Calculated properties

Crystal; Space group; Method; Remark; Theoretical band gap [eV]; experiment
spinel CdCr2Se4; Fd-3m; DFT-HSE06; -; 1.26; band gap = 1.3 eV (300 K)
Rb2AuSb; Cmcm, No. 63; DFT-HSE06; -; 1.67; -
(O2)Bi2F7; C2/m, No. 12; DFT-HSE06; -; 0.00; -
CrFeRh2; I-4m2, No. 119; DFT-r2SCAN; -; 0.00; -
KIn2NpCl6; R3; DFT-HSE06; -; 3.54; -
ZrIr4Sn6; I-42m, No. 121; DFT-r2SCAN; -; 0.00; -
Hf2Te3; C2/m, No. 12; r²SCAN+rVV10; -; 0.00; -
Tb2DyYN4; P2/m, No. 10; DFT-HSE06; 4f levels left out; 0.88; -